First-principles data

[PBE] MnGa2Se4 in I-42m, -1.6% biaxial strain in the (001) plane: atomic volume = 25 Å3/atom; vs observed: unstrained MnGa2Se4 (I-4): volume 24.76 Å³/atom (diffraction)
[PBEsol] Cu6TaVSe8 in P-4m2, -1% biaxial strain in the (001) plane: harmonic average of the effective mass of holes over crystal directions = 0.565 m_0, strain-induced change in total energy = 1.468 meV atom⁻¹, mean in-plane stress (negative in compression) = -0.973 GPa
[PBEsol] γ-Zn3P2O8 in P21/c, +2% uniaxial strain along [010]: strain-induced change in total energy = 0.734 meV atom⁻¹, σ (uniaxial, tension positive) = 1.103 GPa
[PBE] ordered Si0.25Ge0.75 in Cmcm: lowest q = 0 optical phonon frequency ν_opt (minus sign if imaginary) = 60.04 cm-1
[SevenNet-l3i5 (machine-learned potential)] Os2P2NCl in Pc, -0.75% strain applied along the [010] axis: atomic volume = 14 Å3/atom
[LDA] GeBiSbSe4 in R3m: electron effective mass m* = 0.15 m_0
[PBEsol] WHf3Si8 in Amm2, lattice fixed to that of Ti3WSi8: calculated Eg = 0.0 eV
[PBE] GaInPSb in Pmm2, under biaxial strain of +1% in the (001) plane: calculated Eg = 0.0 eV
[PBE] TaSiC2 in P3m1, +1.5% biaxial strain in the (0001) plane: strain-induced change in total energy = 6.105 meV atom⁻¹, mean in-plane stress (negative in compression) = 5.713 GPa
[PBE] SnSO5 in Pnma: electron effective mass m* = 0.31 m_0
[BLYP] Sn3TiS4Se4 in Cm (remark: doubtful: the gap is so narrow that the bands may be crossed or inverted): calculated Eg = 0.1 eV
[GW (G₀W₀@PBE)] ordered Ge0.5Si0.5O2 in Cmmm, lattice fixed to that of SnSiO4: calculated Eg = 2.9 eV
[PBE+U] Ni2Er3O7 in Cmcm: E_f = -2.8 eV per atom
[r2SCAN] aluminium (Al) in Fm-3m, pressurized to 8 GPa: atomic volume = 15 Å3/atom; vs observed: Al (Fm-3m) at ambient pressure: volume 16.41 Å³/atom (diffraction)
[LDA] 8H-zinc monosulfide: harmonic average of the effective mass of holes over crystal directions = 0.398 m_0; vs observed: ZnS (phase not stated): hole mass 0.58 m_e
[PBE] AlGaMnS4, free-standing 2D crystal, lattice fixed to that of MnGaAlSe4: mean nearest-neighbour (NN) spacing = 2.354 Å, z_max − z_min of the atomic positions = 8.764 Å, mean first-shell distance at the S site = 2.406 Å
[rev-vdW-DF2] ScGe2SbTe5 in P3m1: atomic volume = 29 Å3/atom
[MACE-MPA-0 (machine-learned potential)] Au3TlO2 in P-3m1 (remark: doubtful: it relaxed to a cell whose proportions differ from the given one's by over 8%): incompressibility = 15 GPa
[PBE] TaCu in C2/m, +2% biaxial strain in the (010) plane: unit cell dimension a = 12.80 Å, b-axis lattice constant = 4.104 Å, lattice parameter c = 6.851 Å, mass per unit volume = 12.86 g/cm3, mean nearest-neighbour (NN) spacing = 2.541 Å, minimum first-shell distance around Cu = 2.414 Å
[PBEsol+D3(BJ)] ordered W0.5Mo0.5Te2 in P-6m2 (remark: without LO-TO splitting): highest-frequency Γ mode without LO–TO splitting = 296 cm-1
[SCAN] YInN2 in P4/mmm (remark: doubtful): mean density of states in a window of roughly ±0.2 eV centred on EF = 0.016 states/eV per atom
[PBEsol] aluminium trichloride (AlCl3), free-standing 2D crystal, under an in-plane biaxial strain of -1%: valence band maximum below the vacuum level = 7.8 eV
[PET-OMat-S (machine-learned potential)] ordered AlP0.5As0.5 in R3m, -1.5% strain applied along the [1-100] axis: atomic volume = 22 Å3/atom
[MACE-MPA-0 (machine-learned potential)] rock-salt yttrium monoselenide (remark: without LO-TO splitting): highest-frequency Γ mode without LO–TO splitting = 170 cm-1